Computed values

monoclinic aluminum niobate (AlNbO4) [P2/c]
functional: LDA
electron effective mass m*: 1.30 m_e

cubic ScK2O6Cl [Fm-3m]
functional: MACE-MPA-0 (machine-learned potential)
ΔHf: -1.0 eV/atom

monoclinic cesium hydrosulfide (CsHS) [P2_1/m]
functional: AM05
remark: without LO-TO splitting
ω_max(Γ): 2595 cm^-1

orthorhombic HfAl2N [Immm]
functional: RPA@r2SCAN
ΔHf: -0.6 eV/atom

Ba2InRh3O8 [R3m]
functional: mBEEF
mean atomic volume: 15 Å³/atom

rhombohedral HgGeO3 [R-3c]
functional: MACE-MPA-0 (machine-learned potential)
polycrystalline shear modulus in the Voigt-Reuss-Hill approximation: 77.13 GPa
Young's modulus (Voigt–Reuss–Hill average): 200.5 GPa
ω_max(Γ) of the simulation cell: 605.3 cm^-1
Poisson's ratio (Hill): 0.299
vL (polycrystal): 5.356 km/s
transverse acoustic velocity vT in polycrystalline form: 2.866 km/s

trigonal WTa4C2N3 [P3m1]
functional: mBEEF
average DOS within approximately ±0.2 eV of the Fermi level: 0.254 states/eV per atom

KHg2InSe4 [I222]
functional: HSE06
ΔHf: -0.7 eV/atom

rhombohedral TlO3Cl [R3m]
functional: SevenNet-l3i5 (machine-learned potential)
remark: doubtful: it relaxed to a cell whose proportions differ from the given one's by over 8%
ΔHf: -0.3 eV/atom
observed: TlO3Cl (phase not stated): formation enthalpy -134 kJ/mol (298 K)

SbAsV2O8 [P2]
functional: AK13
average ε∞: 3.873
orientationally averaged refractive index in the long-wavelength limit: 1.968

nine-layer rhombohedral barium ruthenate
functional: HISS
average DOS within approximately ±0.4 eV of the Fermi level: 0.262 states/eV per atom

monoclinic PZO (PbZrO3) [P2_1/m], under 4 GPa pressure
functional: BLYP
mean atomic volume: 14 Å³/atom
observed: PbZrO3 (Pbam) at ambient pressure: volume 14.27 Å³/atom (100 K, diffraction)

rhombohedral Zn2Cd2CaTe5 [R3m], uniaxially strained by -0.75% along [0001]
functional: PBEsol
remark: without LO-TO splitting
ω_max(Γ): 231 cm^-1

V2TiO5 [Cmcm]
functional: PET-OMat-S (machine-learned potential)
softest optical mode frequency at q = 0 (negative if unstable): 124.8 cm^-1

tetragonal PdNi2V [P4/mmm]
functional: RPA@PBEsol
remark: doubtful: it includes the strain energy of another functional's geometry
formation energy referenced to the Pm-3m phases of VPd3 and VNi3: 69.82 meV per atom

rhombohedral NaYOS [R-3m]
functional: LDA
remark: doubtful: it includes the strain energy of another functional's geometry
ΔHf: -2.5 eV/atom

trigonal VNb2C3 [P-3m1]
functional: PET-OMAD-S (machine-learned potential)
polycrystalline shear modulus in the Voigt-Reuss-Hill approximation: 156.5 GPa
Young's modulus (Voigt–Reuss–Hill average): 396.5 GPa
single-crystal elastic constant C11: 479.3 GPa
single-crystal elastic constant C12: 169.5 GPa
single-crystal elastic constant C13: 204.3 GPa
single-crystal elastic constant C33: 435.5 GPa

rhombohedral Zn5Mg2O7 [R3m]
functional: r2SCAN+rVV10
ΔHf: -2.0 eV/atom

orthorhombic TaAu3Se2Te2 [Cmm2]
functional: PBEsol
transverse acoustic velocity vT in polycrystalline form: 1.430 km/s
Debye temperature from elastic constants: 155.3 K

rhombohedral Zr3ON [R32]
functional: SevenNet-0 (machine-learned potential)
mean atomic volume: 14 Å³/atom

orthorhombic YSeI [Pmmn]
functional: MACE-MPA-0+D3(BJ) (machine-learned potential)
mean atomic volume: 35 Å³/atom

MgZnSe2 [R3m]
functional: r2SCAN+rVV10
hole effective mass mh* harmonically averaged over directions: 0.372 m_e

hexagonal nickel monoboride (NiB) [P6_3/mmc]
functional: r2SCAN
resistivity–mean free path product in the basal plane: 6.977 10⁻¹⁶ Ω m²
c-axis resistivity scaling figure of merit (ρ0λ): 7.305 10⁻¹⁶ Ω m²

orthorhombic LaCN2F [Cmcm]
functional: r2SCAN
unit cell dimension a: 3.869 Å
b-axis length: 8.732 Å
unit-cell parameter c: 7.831 Å
mass density: 4.968 g cm⁻³
average distance from each atom to its closest neighbor: 1.766 Å

B4 zinc oxide, uniaxially strained by +1% along [1-100]
functional: MGGAC
theoretical energy gap: 1.3 eV
observed: unstrained ZnO (P63mc): band gap 3.2 eV (bulk)

CuAlSSe [Cc]
functional: r2SCAN
hole effective mass mh* harmonically averaged over directions: 0.604 m_e
ω_max(Γ) of the simulation cell: 430.0 cm^-1

tetragonal ordered Hf0.5Zr1.5Zn [P4mm]
functional: rev-vdW-DF2
remark: doubtful: it includes the strain energy of another functional's geometry
ΔHf: -0.2 eV/atom

orthorhombic SnHfO4 [Cmmm], under 5 GPa pressure
functional: PBEsol
theoretical energy gap: 2.5 eV

rhombohedral GaCuNiLa [R3m]
functional: r2SCAN+rVV10
mean atomic volume: 19 Å³/atom

CaAg2GeS4 [I222], +1.5% uniaxial strain along [100]
functional: r2SCAN+D3(BJ)
mean atomic volume: 21 Å³/atom

trigonal TiPtTe3S [P3m1], lattice fixed to that of PtPdTe3S
functional: rVV10
remark: without LO-TO splitting
ω_max(Γ): 217 cm^-1

tetragonal ordered Y3HgAl0.5In1.5 [I4mm]
functional: PET-MAD-S 1.6 (machine-learned potential)
polycrystalline shear modulus in the Voigt-Reuss-Hill approximation: 21.83 GPa
Young's modulus (Voigt–Reuss–Hill average): 58.26 GPa
single-crystal elastic constant C11: 104.6 GPa
single-crystal elastic constant C12: 22.59 GPa
single-crystal elastic constant C13: 53.32 GPa
single-crystal elastic constant C33: 63.40 GPa